Calculated properties

When ordered TiSnS$_{3.5}$Se$_{0.5}$ [P3m1] (-0.8% uniaxial strain along [1-100]) is calculated with PBE+D3(BJ), the length of lattice vector a is 3.520 Å, the c-axis length is 23.21 Å, the mass density is 4.222 g/cm3, the ⟨d$_{NN}$⟩ is 2.498 Å, the shortest Ti–X distance (X in the first shell) is 2.414 Å and the longest Ti bond length in the first coordination shell is 2.593 Å.
We ran DFT (PBE) on Hf$_{3}$FeSi$_{3}$ [Pnma] and found that its length of lattice vector a is 11.57 Å, its cell length b is 3.865 Å and its c-axis length is 10.05 Å.
In the lab, Hg11Ga4P4Cl16 (C2/m) shows a = 12.762, b = 7.353, c = 22.04 Å (293 K, X-ray diffraction, on the paper's own axes). We ran DFT-LDA on Hg11Ga4P4Cl16 [C2/m] (-2% uniaxial strain along [001]) and found that its length of lattice vector a is 12.83 Å, its cell length b is 7.026 Å, its c-axis length is 21.32 Å, its mass density is 5.498 g/cm3, its ⟨d$_{NN}$⟩ is 2.257 Å and its shortest Ga–X distance (X in the first shell) is 2.131 Å.
When ordered ZnS$_{0.5}$Se$_{0.5}$ [P$\bar{4}$m2] (+1.6% biaxial strain in the (110) plane) is calculated with DFT (PBE), the length of lattice vector a is 3.944 Å, the c-axis length is 5.671 Å, the mass density is 4.555 g/cm3, the ⟨d$_{NN}$⟩ is 2.408 Å, the shortest Zn–X distance (X in the first shell) is 2.387 Å and the longest Zn bond length in the first coordination shell is 2.471 Å.
Experiment gives CuSe2 (Pnnm) a = 5.025, b = 6.194, c = 3.745 Å (diffraction, on the paper's own axes). When marcasite-type copper diselenide (+1.6% biaxial strain in the (001) plane) is calculated with DFT (PBEsol), the length of lattice vector a is 5.054 Å, the cell length b is 6.210 Å, the c-axis length is 3.660 Å, the mass density is 6.404 g/cm3, the ⟨d$_{NN}$⟩ is 2.421 Å and the shortest Se–X distance (X in the first shell) is 2.370 Å.
We ran DFT (r2SCAN) on SrAl$_{2}$ZrO$_{6}$ [P4/mmm] and found that its length of lattice vector a is 3.683 Å, its c-axis length is 7.376 Å, its mass density is 5.456 g/cm3, its ⟨d$_{NN}$⟩ is 1.979 Å, its shortest Al–X distance (X in the first shell) is 1.818 Å and its longest Al bond length in the first coordination shell is 1.870 Å.
We ran DFT (PBE) on V6Ni6B [Fd-3m] and found that its length of lattice vector a is 10.69 Å.
As measured, NiGe2 (Cmce) has a = 10.83, b = 5.763, c = 5.762 Å (on the paper's own axes). We ran DFT (r2SCAN) on NiGe$_{2}$ (nickel digermanide) [Cmce] and found that its length of lattice vector a is 10.83 Å, its cell length b is 5.736 Å, its c-axis length is 5.724 Å, its mass density is 7.617 g/cm3 and its ⟨d$_{NN}$⟩ is 2.483 Å.
We ran PBE+D3(BJ) on ordered In$_{0.25}$Ga$_{0.75}$Te [P3m1] (+1.5% biaxial strain in the (0001) plane) and found that its length of lattice vector a is 4.191 Å, its c-axis length is 16.77 Å, its mass density is 5.433 g/cm3, its ⟨d$_{NN}$⟩ is 2.639 Å, its shortest In–X distance (X in the first shell) is 2.619 Å and its longest In bond length in the first coordination shell is 2.831 Å.
As measured, Pb2Nb2O7 (Fd-3m) has a = 10.508 Å (cubic pyrochlore). When Pb$_{2}$Nb$_{2}$O$_{7}$ pyrochlore is calculated with DFT (PBE), the length of lattice vector a is 10.81 Å, the mass density is 7.499 g/cm3 and the ⟨d$_{NN}$⟩ is 2.104 Å.
We ran DFT (PBE) on HfV2H4 [I41/a] and found that its length of lattice vector a is 5.416 Å, its c-axis length is 7.831 Å, its mass density is 8.223 g/cm3, its ⟨d$_{NN}$⟩ is 1.831 Å, its shortest Hf–X distance (X in the first shell) is 2.032 Å and its longest Hf bond length in the first coordination shell is 2.045 Å.
When ordered Sn$_{0.75}$Si$_{1.25}$GeC [Pm] is calculated with DFT (PBEsol), the length of lattice vector a is 5.554 Å, the cell length b is 3.141 Å, the c-axis length is 15.53 Å, the mass density is 5.180 g/cm3, the ⟨d$_{NN}$⟩ is 2.106 Å and the lattice angle β of the conventional cell is 98.75 degrees.
We ran rev-vdW-DF2 on AlB5N6 [Amm2] (at 4 GPa) and found that its length of lattice vector a is 6.126 Å, its cell length b is 2.583 Å, its c-axis length is 13.73 Å, its mass density is 2.523 g/cm3, its ⟨d$_{NN}$⟩ is 1.472 Å and its shortest Al–X distance (X in the first shell) is 1.668 Å.
When TaWTi$_{2}$N$_{4}$ [P3m1] is calculated with DFT (PBEsol), the length of lattice vector a is 2.878 Å, the c-axis length is 22.14 Å, the mass density is 10.80 g/cm3, the ⟨d$_{NN}$⟩ is 2.152 Å, the shortest Ta–X distance (X in the first shell) is 2.198 Å and the longest Ta bond length in the first coordination shell is 2.222 Å.
We ran DFT (PBEsol) on TiIrO$_{3}$ [R3c] (at 5 GPa) and found that its length of lattice vector a is 4.835 Å, its c-axis length is 15.27 Å, its mass density is 9.287 g/cm3, its ⟨d$_{NN}$⟩ is 1.970 Å and its avg. NN distance at the Ir site (6 neighbors) is 2.072 Å.
We ran DFT (PBEsol) on Cs2Pb2Br3Cl3 [R-3m] (+1% biaxial strain in the (0001) plane) and found that its length of lattice vector a is 8.197 Å, its c-axis length is 19.59 Å, its mass density is 4.485 g/cm3, its ⟨d$_{NN}$⟩ is 3.095 Å, its shortest Pb–X distance (X in the first shell) is 2.813 Å and its longest Pb bond length in the first coordination shell is 2.940 Å.
We ran DFT (PBE) on ordered Hf$_{0.75}$Zr$_{0.25}$O$_{2}$ [P$\bar{4}$m2] and found that its length of lattice vector a is 3.607 Å, its c-axis length is 10.50 Å, its mass density is 9.172 g/cm3, its ⟨d$_{NN}$⟩ is 2.075 Å, its shortest O–X distance (X in the first shell) is 2.073 Å and its longest O bond length in the first coordination shell is 2.079 Å.
When Ba2BiTaO6 [Pmm2] (+3% uniaxial strain along [001]) is calculated with DFT (PBE), the length of lattice vector a is 4.046 Å, the cell length b is 7.948 Å, the c-axis length is 5.739 Å, the mass density is 6.844 g/cm3, the ⟨d$_{NN}$⟩ is 2.142 Å and the shortest Bi–X distance (X in the first shell) is 2.221 Å.
We ran DFT (PBEsol) on BaCuZrO4 [I4mm] (at 8 GPa) and found that its length of lattice vector a is 3.748 Å, its c-axis length is 12.61 Å, its mass density is 6.677 g/cm3, its ⟨d$_{NN}$⟩ is 2.062 Å, its shortest O–X distance (X in the first shell) is 1.874 Å and its longest O bond length in the first coordination shell is 2.092 Å.
As measured, unstrained GaN (wurtzite, P63mc) has a = 3.19, c = 5.19 Å (300 K) and a density of 6.1 g/cm³ (300 K). We ran DFT (PBEsol) on wurtzite gallium(III) nitride [P6$_{3}$mc] (-0.5% uniaxial strain along [0001]) and found that its length of lattice vector a is 3.186 Å, its c-axis length is 5.159 Å, its mass density is 6.132 g/cm3, its ⟨d$_{NN}$⟩ is 1.945 Å, its shortest Ga–X distance (X in the first shell) is 1.945 Å and its longest Ga bond length in the first coordination shell is 1.948 Å.
We ran DFT (r2SCAN) on GeScSbSe$_{2}$Te$_{2}$ [I$\bar{4}$m2] (-2.4% uniaxial strain along [001]) and found that its length of lattice vector a is 5.781 Å, its c-axis length is 11.52 Å, its mass density is 5.629 g/cm3, its ⟨d$_{NN}$⟩ is 2.790 Å, its shortest Se–X distance (X in the first shell) is 2.726 Å and its longest Se bond length in the first coordination shell is 2.894 Å.
We ran PBE+U on Mg3B2VO8 [Pmc21] and found that its length of lattice vector a is 3.121 Å, its cell length b is 9.447 Å and its c-axis length is 9.362 Å.
When ordered W$_{0.5}$Mo$_{0.5}$CO [Cm] (-1% uniaxial strain along [010]) is calculated with PBE+D3(BJ), the length of lattice vector a is 12.39 Å, the cell length b is 2.779 Å, the c-axis length is 3.753 Å, the mass density is 8.633 g/cm3, the ⟨d$_{NN}$⟩ is 1.624 Å and the shortest W–X distance (X in the first shell) is 2.088 Å.
We ran DFT (PBE) on Mn$_{6}$SnBi [P$\bar{6}$m2] and found that its length of lattice vector a is 5.537 Å, its c-axis length is 4.333 Å, its mass density is 9.488 g/cm3, its ⟨d$_{NN}$⟩ is 2.527 Å, its shortest Sn–X distance (X in the first shell) is 2.777 Å and its longest Sn bond length in the first coordination shell is 2.792 Å.
When TaVS$_{5}$ [Pmm2] (at 3 GPa) is calculated with DFT-LDA, the length of lattice vector a is 4.528 Å, the cell length b is 8.052 Å, the c-axis length is 7.410 Å, the mass density is 4.821 g/cm3, the ⟨d$_{NN}$⟩ is 2.261 Å and the shortest V–X distance (X in the first shell) is 2.129 Å.
When CsKCoF$_{5}$ [Cmcm] is calculated with PBE+U, the length of lattice vector a is 6.106 Å, the cell length b is 15.06 Å and the c-axis length is 6.924 Å.
We ran DFT (r2SCAN) on SnGeSiS$_{6}$ [Cc] and found that its length of lattice vector a is 12.88 Å, its cell length b is 12.90 Å, its c-axis length is 5.927 Å, its mass density is 3.093 g/cm3, its ⟨d$_{NN}$⟩ is 2.195 Å and its lattice angle β of the conventional cell is 116.1 degrees.
When Pt$_{2}$TlS$_{3}$ [P$\bar{3}$m1] (-1.5% biaxial strain in the (0001) plane) is calculated with DFT (PBE), the length of lattice vector a is 7.094 Å, the c-axis length is 6.391 Å, the mass density is 8.236 g/cm3, the ⟨d$_{NN}$⟩ is 2.485 Å, the shortest S–X distance (X in the first shell) is 2.354 Å and the longest S bond length in the first coordination shell is 2.401 Å.
When GaAl$_{5}$As$_{6}$ [Pmm2] (-1% uniaxial strain along [010]) is calculated with DFT (PBEsol), the length of lattice vector a is 4.018 Å, the cell length b is 11.94 Å, the c-axis length is 5.698 Å, the mass density is 3.974 g/cm3, the ⟨d$_{NN}$⟩ is 2.451 Å and the shortest As–X distance (X in the first shell) is 2.449 Å.
When TiV3O8 [P2/m] (-0.5% biaxial strain in the (001) plane) is calculated with DFT (r2SCAN), the length of lattice vector a is 4.537 Å, the cell length b is 2.854 Å, the c-axis length is 9.200 Å, the mass density is 4.581 g/cm3, the ⟨d$_{NN}$⟩ is 1.904 Å and the shortest O–X distance (X in the first shell) is 1.880 Å.
We ran DFT (PBEsol) on AuSbSSe [Amm2] (at 2 GPa) and found that its length of lattice vector a is 3.790 Å, its cell length b is 3.769 Å, its c-axis length is 11.57 Å, its mass density is 8.633 g/cm3, its ⟨d$_{NN}$⟩ is 2.620 Å and its shortest Au–X distance (X in the first shell) is 2.488 Å.
We ran DFT (PBE) on Zr6Os6FeGa16 [Fm-3m] and found that its length of lattice vector a is 12.42 Å.